Computed values

In experiments on B6C (Cmcm), the volume is 8.21 Å³/atom (diffraction). Calculations on B₆C in R3̄m with r²SCAN yield a mean atomic volume of 7.7 A^3/atom.
Calculations on CaNiOs3Sb12 in R-3 with r²SCAN yield a mean atomic volume of 23.8 A^3/atom.
With r²SCAN, we obtain for CaCoRhO₄ in Pnma a ρ of 6.27 g/cm^3, a formation energy with respect to competing phases of 35 meV per atom and a cohesive energy of 5.12 eV per atom.
With r²SCAN, we obtain for the (011̄1) face of Zn₂CoMn₉N₁₂ in P3m1 a surface energy γ of 1.23 J/m2.
Calculations on Ti₃Re in Fm3̄m with r²SCAN yield a bulk modulus B of 171 GPa.
With r²SCAN, we obtain for Na₃TaNb₂O₆ in P6̄m2 a shear modulus G of 105 GPa and a Young's modulus of 260 GPa.
Calculations on CuZn₂AlSe₄ in I4̄2m (carriers: electrons) with PBEsol, with HSE06's band energies yield an acoustic phonon contribution to electron resistivity (to the nearest 5%) of 0.00 % and a HSE06 electron DOS effective mass of 0.15 m0.
Calculations on the (221) surface of L12 ScAl3 in Pm-3m with r²SCAN yield a workfunction of 4.04 eV.
Calculations on Hf₂ZnGe₂As₂ in P4̄m2 (spin-orbit: if heavy) with the Boltzmann equation for a metal (on r²SCAN's electron-phonon coupling, with PBEsol's spin-orbit correction) yield a phonon-limited electrical resistivity at 300 K (r2SCAN, including any spin-orbit correction) of 22.95 uOhm cm, an electrical resistivity due to phonon scattering at 300 K in the direction of highest conductivity (r²SCAN plus any spin-orbit coupling correction) of 16.51 uOhm cm, a resistivity along the most resistive direction divided by that along the least resistive (r²SCAN, any spin-orbit correction included) of 6.32, a conduction-electron mean free path at 300 K calculated with r2SCAN plus any correction for spin-orbit interaction of 15.9 nm, a Drude scattering time τ at 300 K of 20.2 fs and a 300 K resistivity of 8-nm-wide square nanowires from r2SCAN, corrected for spin-orbit interaction where applicable of 51.3 uOhm cm.
Measurements on ZrSiO4 (I41/amd) find a thermal conductivity of 0.0401 W/(cm K) (zircon, single crystal, in the basal plane, 318.7 K, natural crystal with some impurity). With r²SCAN, we obtain for zircon-type ZrSiO₄ (temperature: 300) a highest principal lattice thermal conductivity (LTC) at 300 K from an r2SCAN phonon BTE calculation of 24.14 W/mK, an isotope-pure κph at T = 300 K, averaged over directions (BTE, r2SCAN) of 21.93 W/mK, a four-phonon contribution to the total scattering rate of heat-carrying phonons at 300 K (BTE, r2SCAN) of 3.7 %, a phonon MFP at 50% of cumulative κL at 300 K from the Boltzmann transport equation with r2SCAN of 54.8 nm, a lattice thermal conductivity along the a axis at 300 K from the Boltzmann transport equation with r2SCAN of 20.20 W/mK and a κ_lat,b (300 K, BTE, r2SCAN) of 20.20 W/mK.
Calculations on half-Heusler TaCoSn in F-43m (temperature: 300, bands: hse06, carriers: holes, doping: 19) with phonons at Γ and the response to a field (r²SCAN) yield a static dielectric constant used in AMSET of 29.5 and an effective polar optical phonon energy ħω_po of 38 meV.
Calculations on MgCo₂O₄ in P2/m with r²SCAN yield a lattice thermal conductivity along the a axis at 300 K from the Boltzmann transport equation with r2SCAN of 34.55 W/mK, a κ_lat,b (300 K, BTE, r2SCAN) of 46.86 W/mK, a lattice thermal conductivity along [001] at 300 K obtained by solving the BTE with r2SCAN force constants of 15.39 W/mK, a phonon MFP at 50% of cumulative κL at 300 K from the Boltzmann transport equation with r2SCAN of 38.0 nm, an isotope-pure κph at T = 300 K, averaged over directions (BTE, r2SCAN) of 31.94 W/mK and a four-phonon contribution to the total scattering rate of heat-carrying phonons at 300 K (BTE, r2SCAN) of 4.2 %.
Calculations on LiBe5NOF12 in P1 with r²SCAN+rVV10 yield a shear modulus G of 15 GPa and a Young's modulus of 38 GPa.
With Boltzmann equation in PET-MAD, on a structure that the potential relaxed and DFT didn't, we obtain for MgZn₃O₄ in P4̄m2 (temperature: 300, grain: 20) a mean LTC in 20 nm grains at 300 K from Boltzmann transport calculations using a machine-learned force field of 8.50 W/mK.
Calculations on Y₂ZrS₅ in Pnma with HSE yield a calculated E_gap of 2.04 eV.
With GGA-PBEsol, we obtain for InTa₃Se₆ in P6̄2m a net magnetic moment μ of 0.00 μB/atom.
Calculations on ZnGeN₂ in Pmc2₁ (temperature: 300, grain: 20) with Boltzmann equation in r²SCAN yield a mean κ_lat at T = 300 K obtained by solving the phonon Boltzmann equation with r2SCAN force constants of 72.29 W/mK, a worst-direction phonon thermal conductivity kph at 300 K (Boltzmann transport, r2SCAN) of 59.83 W/mK, an anisotropy factor κ_lat(max)/κ_lat(min) at T = 300 K from the BTE with the r2SCAN meta-GGA of 1.41, a ⟨Γ/ω⟩ (phonon BTE, r2SCAN, 300 K) of 0.60 %, a coherence fraction κC/(κP + κC) at 300 K from r2SCAN BTE calculations of 0.00 % and a direction-averaged κL (r2SCAN, 300 K, 20 nm grains) of 9.4 W/mK.
Calculations on Sr₄BiO₇ in P2₁ with Boltzmann equation in the hybrid HSE06 yield a ratio of coherences' conductivity κC to total lattice thermal conductivity at 300 K (Boltzmann equation, HSE06) of 28.00 % and an average phonon linewidth-to-frequency ratio at 300 K from the Boltzmann transport equation with HSE06 of 4.80 %.
Calculations on the (110) face of AlBS₃ in Cc with r²SCAN+rVV10 yield a surface energy γ of 0.38 J/m2.
Calculations on K₄AuI₃ in Cmmm with G0W0 with spin-orbit coupling yield a calculated E_gap of 5.41 eV.
Calculations on Y₄Cr₂NbSbO₁₄ in P222₁ with r²SCAN+U, quasi-harmonic to first order yield a mean linear thermal expansivity α (r2SCAN+U, T = 300 K) of 8.1 10⁻⁶/K, a mean linear thermal expansion coefficient from 300 to 1000 K calculated with r2SCAN+U of 9.4 10⁻⁶/K, an average Grüneisen parameter at 300 K (r2SCAN+U) of 1.69 and a thermal pressure coefficient (∂P/∂T)_V at 300 K (r2SCAN+U) of 4.41 MPa/K.
Calculations on Cs₅TlSc₂(BO₃)₄ in P3̄m1 with DD-r²SCANH with spin-orbit coupling yield a DD-r2SCANH minimum direct gap minus fundamental gap of 0.00 eV.
With r²SCAN, we obtain for the (110) face of Au₂Zn₃ in I4/mmm a workfunction of 4.72 eV.
With r²SCAN, we obtain for Rb2Si2O5 in P-43m a bulk modulus B of 34 GPa.
Calculations on the (101̄0) face of La₁₄Ti₁₂O₄₅ in P3̄ with r²SCAN yield a surface energy γ of 1.25 J/m2.
Calculations on Th(CN₂)₂ in Fddd with r²SCAN yield a net magnetic moment μ of 0.00 μB/atom.
With linear response in r²SCAN, we obtain for ZrNb₂ in P6₃/mmc an EPC constant λ of 0.91.
With r²SCAN, we obtain for Hf4CN2 in C2/m a net magnetic moment μ of 0.00 μB/atom.
Calculations on Ga2Al3Ge10P5 in Pmm2 with HSE yield a calculated E_gap of 1.01 eV.
With r²SCAN+U, we obtain for Cu₆AlTa₇O₂₂ in R3̄ a shear modulus G of 56 GPa and a Young's modulus of 156 GPa.
Calculations on Tl2SbTe in Fm-3m with r²SCAN yield a net magnetic moment μ of 0.00 μB/atom.
With Boltzmann transport with scattering in proportion to the density of states (r²SCAN's bands fitted to HSE06's, with spin-orbit coupling), we obtain for SrCdO₂ in R3̄m (temperature: 600, bands: hse06, doping: 21) a Seebeck coefficient α with DOS-proportional scattering at a p-type doping level of 10²¹ cm⁻³ and 600 K of 228 uV/K.